DFT results

LuSc$_2$InN$_4$ (space group #123) by r2SCAN meta-GGA -> V/N 12.3 A^3/atom
CsCl-type FeSi by LAK -> V/N 10.3 A^3/atom
In$_2$Al$_5$P$_3$As$_4$ (space group #160), -1.5% uniaxial strain along [0001] by MACE-MPA-0+D3(BJ) (machine-learned potential) -> V/N 23.0 A^3/atom
Cu$_2$CdVS$_2$Se$_2$ (space group #42) by SevenNet-0 (machine-learned potential) -> V/N 21.6 A^3/atom
ScYAl$_2$N$_4$ (space group #10) by DFT (PBEsol) -> V/N 10.5 A^3/atom
Ba$_2$PdAuP$_2$ (space group #187), at 4 GPa by DFT (PBEsol) -> V/N 23.0 A^3/atom
ordered Mg$_{0.25}$Cd$_{0.75}$Se$_{0.25}$S$_{0.25}$Te$_{0.5}$ (space group #6) by PET-MAD-S 1.6 (machine-learned potential) -> V/N 30.4 A^3/atom
CsK2Au3Bi2 (space group R-3m) by DFT (PBEsol) -> V/N 31.6 A^3/atom
Mg2Cd3S2Te3 (space group Imm2) by HSE06 hybrid DFT -> V/N 30.2 A^3/atom
TiCr$_2$ (space group #227), -1.5% biaxial strain in the (001) plane by r2SCAN meta-GGA -> V/N 13.1 A^3/atom; vs observed: unstrained TiCr2 (P63/mmc): volume 14.05 Å³/atom (diffraction)
Ti$_2$RuZn (space group #123) by DFT-LDA -> V/N 14.1 A^3/atom
ordered PbSnSe$_{1.5}$Te$_{0.5}$ (space group #8) by r²SCAN+rVV10 -> V/N 29.2 A^3/atom
Ag2InSnSb2 (space group R3m), -1.5% uniaxial strain along [0001] by DFT (PBEsol) -> V/N 24.9 A^3/atom
Heusler TiCu$_2$Al, +1% biaxial strain in the (110) plane by HISS -> V/N 13.6 A^3/atom; vs observed: unstrained TiCu2Al (Fm-3m): volume 13.66 Å³/atom (diffraction)
wolframite-type ZnMoO$_4$, -4.5% biaxial strain in the (100) plane by HSE06 hybrid DFT -> V/N 10.4 A^3/atom; vs observed: unstrained ZnMoO4 (P-1): volume 14.27 Å³/atom (diffraction)
Sr$_2$FeO$_2$F$_2$ (space group #139) by MACE-MPA-0 (machine-learned potential) -> V/N 15.6 A^3/atom